Computed values

Na$_{2}$BaTe (sodium barium telluride) (space group I4/mmm) was studied in r2SCAN+rVV10, where its calculated band gap equals 0.00 eV. Within r²SCAN, SrCa$_{3}$Al$_{16}$O$_{28}$ (strontium calcium aluminum oxide) (space group P2) is found to have a magnetic moment of 0.00 μB per atom. WMgYLiN$_{4}$ (space group P2$_{1}$/c) was studied in DD-r2SCANH with spin-orbit coupling, where its calculated band gap equals 4.27 eV. Within r2SCAN+rVV10, CaSO$_{4}$ (space group P4$_{1}$2$_{1}$2) is found to have a volume of 12.5 Å³ per atom. As measured, CaSO4 (Cmcm) has a volume of 12.76 Å³/atom (diffraction).